crystal	space group	case	method	calculated VBM–CBM gap [eV]	lab value
PdY2Ge	P21/m	-	HSE	0.00	-
Ni2PdCo3(11-20) slab	P3m1	thickness t = 3.8 Å	HSE	0.00	-
Hf2TiC2	C2/m	(001) surface, 17.6 Å film	r²SCAN	0.00	-
InNb8(110) slab	I4/mmm	thickness t = 20.8 Å	optB88-vdW	0.00	-
InAg3Ba(100) slab	I4mm	thickness t = 10.0 Å	MS-PBEl	0.00	-
IrBa3C3N3	P63/m	-	HSE	1.15	-
La2BaSe3(10-10) slab	P-3m1	thickness t = 11.3 Å	HSE12	0.00	-
Al7Ti3(110) slab	C2/m	thickness t = 3.7 Å	r2SCAN+rVV10	0.00	-
Cu6Pt7NiCo2	P1	-	HSE	0.00	-
GaKPo2(101) slab	I4/mcm	thickness t = 11.0 Å	HISS	1.78	-
ordered Cd0.5Hg0.5Te	P21/c	sheet, 2-layer slab	HSE06+D3(BJ)	1.49	-
Ge6SiC(010) slab	Cm	thickness t = 9.4 Å	GGA-PBEsol	0.00	-
SrRu2O6	P-31m	(10-11) surface, 13.5 Å film	HSEsol	0.00	bulk SrRu2O6 (P-31m): band gap 0.4 eV (single crystal, 10 K, Ru L3 RIXS)
ZnW2Ti3	-	(110) film, ~9 Å thick, outermost Ti replaced by Zr	HSEsol	0.00	-
HfKO3	C2/c	-	DFT-LDA	3.30	-
CoMnGe(10-10) slab	P63/mmc	thickness t = 3.5 Å	PBEsol+SOC	0.00	-